DFT results

HSE06@PBE run on HfSiO4 (space group F-43m, No. 216), +2% biaxial strain in the (001) plane, other dimensions held finished: theoretical min. direct gap = 6.286 eV
DFT (PBE) run on PdMn (space group P4/mmm, No. 123) finished: density of electronic states g(E) within roughly 0.4 eV on either side of the Fermi level = 0.504 states/eV per atom, maximum site-projected spin moment = 3.669 μB; vs measured: PdMn (CuAuI type, P4/mmm): ordered moment 4.4 μB (for Mn, 298 K, neutron diffraction)
TPSS run on CsAu3O2 (space group P-3m1), -2.25% biaxial strain in the (10-10) plane, other dimensions held finished: harmonic mean of the directional hole effective masses = 0.568 m0
PET-OMat-S (machine-learned potential) run on Ga2CS (space group R3m, No. 160), +2% uniaxial strain along [0001], other dimensions held finished: frequency of the lowest Γ-point optical mode (negative values denote imaginary frequencies) = 96.03 cm-1
MACE-MPA-0 (machine-learned potential) run on EuHfO2Cl2 (space group P4mm) (remark: without LO-TO splitting) finished: maximum zone-center phonon frequency (no LO-TO splitting) = 534 cm-1
r2SCAN+D3(BJ) run on Mo3HfS8 (space group P-6m2, No. 187) finished: D_calc = 5.321 g/cm³, mean distance to the closest neighbouring atom = 2.436 Å, a = 3.256 Å, cell parameter along the c axis = 24.57 Å, mean bond length between the Hf site and its 6 nearest neighbours = 2.481 Å
SCAN run on columbite-type SnO2 finished: average volume per atom = 11.9 Å³ per atom; vs measured: SnO2 (P42/mnm): volume 11.97 Å³/atom (diffraction)
GLLB-SC run on SiGeN2O (space group P21, No. 4), +2% biaxial strain in the (100) plane (remark: doubtful) finished: harmonic mean of the directional hole effective masses = 7.673 m0
r2SCAN meta-GGA run on α′-FeCo finished: density of electronic states g(E) within roughly 0.2 eV on either side of the Fermi level = 0.246 states/eV per atom, spin polarization P close to the Fermi level = 13.23 %, maximum site-projected spin moment = 3.212 μB; vs measured: ordered moment 3 μB (CuZn type, for Fe, ordered state)
mBJ run on defect chalcopyrite CdGa2Se4 (space group I-4, No. 82), +4.5% biaxial strain in the (001) plane, other dimensions held finished: harmonic mean of the directional hole effective masses = 0.709 m0
BLYP run on ScTaPd2Ge2 (space group R3m, No. 160) (remark: doubtful) finished: harmonic mean of the directional hole effective masses = 0.821 m0
DFT (PBEsol) run on MoNbRu2 (space group P4/mmm, No. 123) finished: D_calc = 10.92 g/cm³, mean distance to the closest neighbouring atom = 2.735 Å, a = 3.981 Å, cell parameter along the c axis = 3.750 Å, mean bond length between the Mo site and its 14 nearest neighbours = 2.903 Å
PET-OMat-S (machine-learned potential) run on TaNbMo2As4 (space group Pm, No. 6), -3.6% biaxial strain in the (001) plane finished: strain energy = 30.60 meV/atom, average in-plane stress (tensile positive) = -7.888 GPa
DFT (PBEsol) run on WO3 (space group P21/c, No. 14) (remark: doubtful) finished: harmonic mean of the directional hole effective masses = 1.830 m0
HSE06 hybrid DFT run on InAlP2 (space group P3m1, No. 156) finished: theoretical band gap = 2.23 eV; vs measured: Al0.5In0.5P (alloy, F-43m): smallest direct gap 2.61 eV (film, 6e+17 carriers per cm³, p-type cladding layer in laser structure, photoreflectance)
PW91 run on MgMoO3 (space group Cmcm, No. 63) finished: density of electronic states g(E) within roughly 0.2 eV on either side of the Fermi level = 0.607 states/eV per atom
PBE+U run on SrPr2CoO5 (space group I4/mcm, No. 140) finished: a = 6.780 Å, cell parameter along the c axis = 11.59 Å
PBE0 run on Al2AsSb (space group P-4m2, No. 115) finished: theoretical min. direct gap = 2.616 eV
PBE+D3(BJ) run on HfZrCl8 (space group P2, No. 3) finished: average volume per atom = 27.3 Å³ per atom
DFT (PBEsol) run on Hg3SeTe2 (space group I-4m2, No. 119), on the lattice of Cd3SeTe2 finished: theoretical band gap = 0.00 eV
DFT (PBE) run on TaNbCo4 (space group P-3m1, No. 164), +2% biaxial strain in the (0001) plane, other dimensions held finished: mean distance to the closest neighbouring atom = 2.523 Å, shortest bond length from Co to its first coordination sphere = 2.391 Å, maximum first-shell Co–neighbour separation r_max = 2.470 Å
DFT (PBE) run on Li2Ag2Sn2Sb3As (space group Fmm2), -2.4% biaxial strain in the (100) plane (remark: doubtful) finished: density of electronic states g(E) within roughly 0.2 eV on either side of the Fermi level = 0.160 states/eV per atom
rev-vdW-DF2 run on Ge3Bi2Te6 (space group R3m, No. 160), +1.6% biaxial strain in the (0001) plane finished: a = 4.346 Å, cell parameter along the c axis = 62.88 Å, D_calc = 6.788 g/cm³, mean distance to the closest neighbouring atom = 2.978 Å, shortest bond length from Te to its first coordination sphere = 2.861 Å, maximum first-shell Te–neighbour separation r_max = 3.290 Å; vs measured: unstrained Ge3Bi2Te6 (R3m): density 7.15 g/cm³ (directly measured density); unstrained Ge3Bi2Te6 (R3m): a = 4.273 Å (powder X-ray diffraction)
MACE-MPA-0 (machine-learned potential) run on FeCoP (space group Amm2, No. 38) finished: formation energy = -0.51 eV per atom
DFT (PBE) run on SbI2, sheet finished: density of electronic states g(E) within roughly 0.2 eV on either side of the Fermi level = 0.541 states/eV per atom
DFT (PBE) run on BaFeCO2 (space group P4/mmm) finished: density of electronic states g(E) within roughly 0.2 eV on either side of the Fermi level = 0.335 states/eV per atom, spin polarization P close to the Fermi level = -2.40 %, maximum site-projected spin moment = 2.307 μB
r2SCAN+D3(BJ) run on Ag5CuSn2 (space group Pmm2, No. 25) (remark: doubtful: it includes the strain energy of another functional's geometry) finished: formation energy = 0.05 eV per atom
DFT (PBE) run on Mg2ZnO3 (space group P-6m2, No. 187), +1% biaxial strain in the (0001) plane finished: electron band mass = 0.29 m0
DFT (PBE) run on ZrGeSi2O8 (space group Pm, No. 6) finished: mean bond length between the Zr site and its 6 nearest neighbours = 2.073 Å
DFT (PBEsol) run on fluorite-type PtSn2 (space group Fm-3m, No. 225) finished: D_calc = 10.67 g/cm³, mean distance to the closest neighbouring atom = 2.796 Å, a = 6.457 Å, mean bond length between the Pt site and its 8 nearest neighbours = 2.796 Å; vs measured: a = 6.425 Å (fluorite type)
DFT (PBE) run on ZrTi3V2N6 (space group Pmm2, No. 25), -1.6% biaxial strain in the (001) plane finished: density of electronic states g(E) within roughly 0.4 eV on either side of the Fermi level = 0.550 states/eV per atom
r2SCAN meta-GGA run on IrCoGeSi (space group P21, No. 4), -1% uniaxial strain along [001] finished: average volume per atom = 12.9 Å³ per atom